Computed values

Within PBEsol, Pd2Si [Fm-3m] is found to have a density of 8.846 g/cm³, a mean distance to the nearest neighbour of 2.449 Å, a lattice constant a of 5.656 Å and a mean distance from the Pd site to its 10 nearest neighbours of 2.676 Å. As measured, Pd2Si (hexagonal, large cell, P-62m) has a density of 9.46 g/cm³.
CrV [Pm3̄m] was studied in PBEsol, where its density equals 7.173 g/cm³, its mean distance to the nearest neighbour equals 2.492 Å, its mean distance from V to its 8 nearest neighbours equals 2.492 Å and its mean distance from Cr to its 8 nearest neighbours equals 2.492 Å.
LaZn [Pm-3m] was studied in PBEsol, where its density equals 6.765 g/cm³, its mean distance to the nearest neighbour equals 3.194 Å, its lattice constant a equals 3.688 Å and its mean distance from the La site to its 8 nearest neighbours equals 3.194 Å. As measured, LaZn (Pm-3m) has a = 3.75 Å (B2 (CsCl type)).
Within PBEsol, CdMgSe₂ [P3m1] is found to have a density of 4.497 g/cm³, a mean distance to the nearest neighbour of 2.592 Å, a lattice constant a of 4.265 Å, a lattice constant c of 6.906 Å and a mean distance from the Cd site to its 4 nearest neighbours of 2.631 Å.
Within PBEsol, lithium iodide [P6₃mc] is found to have a density of 3.499 g/cm³, a mean distance to the nearest neighbour of 2.741 Å, a lattice constant a of 4.494 Å, a lattice constant c of 7.265 Å and a shortest distance from Li to another atom of 2.741 Å. As measured, LiI (Fm-3m) has a density of 4.06 g/cm³ (298 K). As measured, LiI (P63mc) has a = 4.514, c = 7.311 Å (film, X-ray diffraction).
carbon [Fd3̄m] (+1.6% equibiaxial strain in (001)) was studied in PBEsol, where its density equals 3.466 g/cm³, its mean distance to the nearest neighbour equals 1.552 Å, its shortest distance from C to its first shell of neighbours equals 1.552 Å, its longest distance from C to its first shell of neighbours equals 1.552 Å and its strain normal to the (001) plane equals -0.420 %. Experimentally, unstrained C (cubic, Fd-3m) has a density of 3.51 g/cm³.
Al₃Mo₂ [I4/mmm] was studied in PBEsol, where its density equals 5.993 g/cm³, its mean distance to the nearest neighbour equals 2.636 Å, its lattice constant a equals 3.308 Å, its lattice constant c equals 13.82 Å and its mean distance from the Mo site to its 10 nearest neighbours equals 2.710 Å.
Cs3LiF4 [Pm-3m] was studied in PBEsol, where its density equals 4.168 g/cm³, its mean distance to the nearest neighbour equals 2.884 Å, its lattice constant a equals 5.768 Å, its mean distance from Li to its 6 nearest neighbours equals 2.884 Å and its mean distance from Cs to its 6 nearest neighbours equals 2.884 Å.
Within PBEsol, vanadium monoselenide [P6₃/mmc] (remark: not the ground state) is found to have a density of 6.497 g/cm³, a mean distance to the nearest neighbour of 2.552 Å, a lattice constant a of 3.650 Å, a lattice constant c of 5.757 Å and a mean distance from the Se site to its 6 nearest neighbours of 2.552 Å. In experiments on it, a = 3.66, c = 5.95 Å (NiAs type).
2H-silver aluminate was studied in PBEsol, where its density equals 6.324 g/cm³, its mean distance to the nearest neighbour equals 1.962 Å, its lattice constant a equals 2.882 Å, its lattice constant c equals 12.18 Å and its mean distance from the Al site to its 6 nearest neighbours equals 1.920 Å. As measured, AgAlO2 (P63/mmc) has a = 2.896, c = 12.219 Å (2H, single crystal, X-ray diffraction).
Within PBEsol, WTiN₂ [P6̄m2] is found to have a density of 11.04 g/cm³, a mean distance to the nearest neighbour of 2.142 Å, a lattice constant a of 2.846 Å, a lattice constant c of 5.570 Å and a mean distance from the W site to its 6 nearest neighbours of 2.130 Å.
AlGa₃P₄ [R3m] was studied in PBEsol, where its density equals 3.703 g/cm³, its mean distance to the nearest neighbour equals 2.356 Å, its lattice constant a equals 3.851 Å, its lattice constant c equals 37.72 Å and its mean distance from the P site to its 4 nearest neighbours equals 2.358 Å.
Within PBEsol, Cd₂CaAs₂ [P3̄m1] is found to have a density of 5.857 g/cm³, a mean distance to the nearest neighbour of 2.761 Å, a lattice constant a of 4.378 Å, a lattice constant c of 7.085 Å and a mean distance from the Cd site to its 4 nearest neighbours of 2.729 Å. In the lab, it shows a density of 5.74 g/cm³ (CaAl2Si2 type, X-ray density, X-ray diffraction) and a = 4.391, c = 7.184 Å.
Be₂SeS [P4̄m2] (superlattice with 2/2 periodicity) was studied in PBEsol, where its density equals 3.453 g/cm³, its mean distance to the nearest neighbour equals 2.149 Å, its lattice constant a equals 3.530 Å, its lattice constant c equals 9.963 Å, its mean distance from Se to its 4 nearest neighbours equals 2.200 Å and its mean distance from S to its 4 nearest neighbours equals 2.121 Å.
VZr₂CN₂ [P3m1] was studied in r2SCAN, where its density equals 6.769 g/cm³, its mean distance to the nearest neighbour equals 2.198 Å, its lattice constant a equals 3.193 Å, its lattice constant c equals 7.596 Å and its mean distance from the Zr site to its 6 nearest neighbours equals 2.271 Å.
In₂ScGaN₄ [R3̄m] was studied in PBEsol, where its density equals 7.255 g/cm³, its mean distance to the nearest neighbour equals 2.228 Å, its lattice constant a equals 3.198 Å, its lattice constant c equals 31.05 Å and its mean distance from the Ga site to its 6 nearest neighbours equals 2.182 Å.
NbHf₂CN₂ [P3̄m1] was studied in PBEsol, where its density equals 11.93 g/cm³, its mean distance to the nearest neighbour equals 2.243 Å, its lattice constant a equals 3.187 Å, its lattice constant c equals 7.757 Å and its mean distance from the Nb site to its 6 nearest neighbours equals 2.229 Å.
Ca₃SrS₄ [Pm3̄m] was studied in PBEsol, where its density equals 2.958 g/cm³, its mean distance to the nearest neighbour equals 2.868 Å, its lattice constant a equals 5.735 Å, its mean distance from Ca to its 6 nearest neighbours equals 2.868 Å and its mean distance from Sr to its 6 nearest neighbours equals 2.868 Å.
Within PBEsol, V₂NbB₆ [R3̄m] is found to have a density of 5.828 g/cm³, a mean distance to the nearest neighbour of 1.933 Å, a lattice constant a of 5.240 Å, a lattice constant c of 9.333 Å, a mean distance from Nb to its 12 nearest neighbours of 2.345 Å and a mean distance from V to its 12 nearest neighbours of 2.336 Å.
rock-salt HfC [Fm-3m] (+1% biaxial strain in the (001) plane) was studied in PBEsol, where its density equals 12.74 g/cm³, its mean distance to the nearest neighbour equals 2.294 Å, its shortest distance from C to its first shell of neighbours equals 2.294 Å, its longest distance from C to its first shell of neighbours equals 2.326 Å and its strain normal to the (001) plane equals -0.389 %. When unstrained HfC (face-centred cubic, Fm-3m) is measured, the density is 12.7 g/cm³ (theoretical density).
Within PBEsol, delta-hafnium nitride (-1.2% equibiaxial strain in (110)) is found to have a density of 14.23 g/cm³, a mean distance to the nearest neighbour of 2.224 Å, a shortest distance from Hf to its first shell of neighbours of 2.224 Å, a longest distance from Hf to its first shell of neighbours of 2.247 Å and a strain normal to the (110) plane of 0.874 %. Experiment gives unstrained HfN (cubic, Fm-3m) a density of 13.84 g/cm³ (theoretical).
PbCaLi₂O₄ [I4̄2m] was studied in PBEsol, where its density equals 5.516 g/cm³, its mean distance to the nearest neighbour equals 2.035 Å, its lattice constant a equals 5.328 Å, its lattice constant c equals 6.896 Å and its mean distance from the Pb site to its 4 nearest neighbours equals 2.079 Å.
HfNiGe [F-43m] was studied in PBEsol, where its density equals 10.64 g/cm³, its mean distance to the nearest neighbour equals 2.504 Å, its lattice constant a equals 5.783 Å and its mean distance from the Hf site to its 4 nearest neighbours equals 2.504 Å.
Within PBEsol, chalcopyrite lithium indium telluride is found to have a density of 4.826 g/cm³, a mean distance to the nearest neighbour of 2.746 Å, a lattice constant a of 6.419 Å, a lattice constant c of 12.59 Å and a mean distance from the Li site to its 4 nearest neighbours of 2.729 Å. In experiments on LiInTe2 (I-42d), the density is 4.87 g/cm³ (tetragonal) and a = 6.418, c = 12.498 Å (chalcopyrite).